compound & space group & system & theory & remark & result & lab value \\
\hline
Sc₆AsPS₄ & C2/m & - & PET-MAD-S 1.6 (machine-learned potential) & - & lowest optical phonon at the zone centre (negative if imaginary) 124.1 cm⁻¹ & - \\
ZnAlGaSe₄ & I4̄ & - & r2SCAN meta-GGA & - & mean electron effective mass 0.20 electron masses & - \\
Cd₆PtAg & Amm2 & - & r2SCAN meta-GGA & without LO-TO splitting & highest zone-center phonon frequency 163 cm⁻¹ & - \\
Hf₂ZrRh & P4/mmm & uniaxial strain ε = -1.6% along [110] & r2SCAN meta-GGA & - & lowest optical phonon at the zone centre (negative if imaginary) 76.00 cm⁻¹ & - \\
wurtzite AlAs & P6₃mc & uniaxial strain ε = -2.4% along [0001] & DFT (PBEsol) & - & volume 22.6 Å³ per atom & unstrained AlAs (F-43m): volume = 22.67 Å³/atom (diffraction) \\
MgLi₂SnSe₃Te & Cm & - & r2SCAN+SOC & - & mean electron effective mass 0.26 electron masses & - \\
BaSrCu₂As₂ & P3̄m1 & - & DFT (PBEsol) & - & volume 22.9 Å³ per atom & - \\
half-Heusler ZrPdSn & - & biaxially strained by -1% in the (111) plane & PET-MAD-S 1.6 (machine-learned potential) & - & energy relative to the unstrained cell 2.947 meV/atom; mean in-plane stress, positive in tension -2.274 GPa & - \\